DFT results

formula; symmetry; case; theory; remark; result; experiment
CrRh12Zn3; P4/mmm; -; PBEsol; -; net magnetic moment μ 0.05 μ_B/atom; -
In2AlGa3Se6; P-1; P-1 order with 40% unlike pairs; r²SCAN+D3(BJ); doubtful: it includes the strain energy of another functional's geometry; ΔEf -0.66 eV/atom; -
MoCu3; Fm-3m; -; RPA@r²SCAN; -; ΔEf 0.35 eV/atom; -
C10H12N2O8S2; P-1; at 0.5 GPa; MGGAC; -; computed minimum direct band gap 4.291 eV; -
AuZnInSe3; Cm; P1 order with 57% unlike pairs; PBEsol; -; average volume per atom 25.3 A^3/atom; -
Au2Al2SeS3; C2; -; PET-MAD-S 1.6 (machine-learned potential); -; average volume per atom 21.6 A^3/atom; -
Zr6CBi; R-3; -; SevenNet-0 (machine-learned potential); -; "second-order elastic constant C44 14.26 GPa; Poisson's ratio from the Hill-averaged bulk and shear moduli 0.399; polycrystalline longitudinal elastic wave velocity vl 3.729 km s⁻¹; transverse wave speed cT in a polycrystalline solid 1.528 km s⁻¹; elastic Debye temperature θD 184.1 K"; -
Cr5Al; C2/m; -; PET-OMat-S (machine-learned potential); -; lowest optical phonon frequency at Γ (imaginary shown as negative) 184.3 cm^-1; -
BaYMn4P4; P4/mmm; at 3 GPa; PBEsol; -; "cell parameter a 3.756 Å; c-axis length 10.98 Å; crystallographic density Dx 6.108 g/cc; ⟨dNN⟩ 2.398 Å; distance from barium to the closest atom in its first coordination shell 3.239 Å; largest Ba–ligand distance in the first coordination shell 3.756 Å"; -
AgMnO2; P-1; -; PBEsol; -; "cell parameter a 2.863 Å; lattice parameter b 3.063 Å; c-axis length 6.322 Å; crystallographic density Dx 6.698 g/cc; ⟨dNN⟩ 1.948 Å"; -
Mg3Cd3S4Se2; P3m1; -; r2SCAN; -; average volume per atom 25.2 A^3/atom; -
YSc3Pd8Cu4; Immm; -; r2SCAN; -; "cell parameter a 5.802 Å; lattice parameter b 7.433 Å; c-axis length 11.62 Å; crystallographic density Dx 8.811 g/cc; ⟨dNN⟩ 2.731 Å; distance from copper to the closest atom in its first coordination shell 2.707 Å"; -
Sc2Co3Al; P63/mmc; -; LDA; doubtful: it includes the strain energy of another functional's geometry; ΔEf -0.52 eV/atom; -
SrCaO2; R-3m; +1% biaxial strain in the (0001) plane; r2SCAN; -; CBM effective mass 0.54 m_0; -
ordered Si0.5Ge0.375Sn0.125; Amm2; at 1 GPa; PBEsol; -; average volume per atom 22.5 A^3/atom; -
NiAs-type IrSn; P63/mmc; at 12 GPa; SG4; -; average volume per atom 18.1 A^3/atom; IrSn (P63/mmc) at ambient pressure: volume 19.05 Å³/atom (diffraction)
NbMo2S3Se3; P3m1; -0.5% uniaxial strain along [1-100]; r²SCAN+D3(BJ); -; "density of states within about 0.2 eV of the Fermi energy 0.302 states/eV per atom; strain energy Es 0.285 meV/atom; uniaxial stress σ (positive in tension) -0.886 GPa"; -
Fe3Al2Ge; P-3m1; -; PBEsol; -; lowest optical phonon frequency at Γ (imaginary shown as negative) 182.9 cm^-1; -
Cs3RbOI2; Immm; -; r2SCAN; doubtful; direction-averaged hole mass mh (harmonic mean) 1.101 m_0; -
Rb2ScSbTe4; P2/m; -; LDA; -; computed energy gap 1.16 eV; -
Fe3TlCd2; P4/mmm; -; PBEsol; doubtful; c-axis length 11.80 Å; -
Ti3AlN; Pm-3m; +1.5% biaxial strain in the (111) plane; PET-OMAD-S (machine-learned potential); -; "strain energy Es 4.188 meV/atom; mean in-plane normal stress in the tension-positive convention 3.231 GPa"; -
C14H14N4O4; P-1; at 0.5 GPa; rVV10; -; computed energy gap 1.61 eV; -
MgAl2Se4; Ima2; Ima2 order; HSE06; -; computed energy gap 2.50 eV; -